hexagonal NbNi2Be3 intermetallic in P6/mmm, no. 191; PBEsol, at 300 K with vibrations; atomic volume at 300 K with phonon contributions (PBEsol): 10.47 A^3/atom
hexagonal La8Ni4Al4I3 (lanthanum nickel aluminum iodide) in P-6m2, no. 187; PBEsol, at 300 K with vibrations; atomic volume at 300 K with phonon contributions (PBEsol): 29.47 A^3/atom
orthorhombic perovskite CaHfO3; PBEsol, at 300 K with vibrations; atomic volume at 300 K with phonon contributions (PBEsol): 12.70 A^3/atom
wulfenite (PbMoO4) in I4_1/a, no. 88; PBEsol, at 300 K with vibrations; atomic volume at 300 K with phonon contributions (PBEsol): 14.98 A^3/atom [observed: volume 14.88 Å³/atom (diffraction)]
USbS in P4/nmm; PBEsol, at 300 K with vibrations; atomic volume at 300 K with phonon contributions (PBEsol): 22.14 A^3/atom
tetragonal Ga2 Ge1 N4 Zn1 in I-4, no. 82; PBEsol, at 300 K with vibrations; atomic volume at 300 K with phonon contributions (PBEsol): 11.42 A^3/atom
tetragonal ScZr3As4 (scandium zirconium arsenide) in P4/mmm, no. 123; PBEsol, at 300 K with vibrations; atomic volume at 300 K with phonon contributions (PBEsol): 19.88 A^3/atom
monoclinic B3 Na1 O5 in Cc, no. 9; PBEsol, at 300 K with vibrations; atomic volume at 300 K with phonon contributions (PBEsol): 11.37 A^3/atom [observed: B3 Na1 O5 (P21/c): volume 11.12 Å³/atom (diffraction)]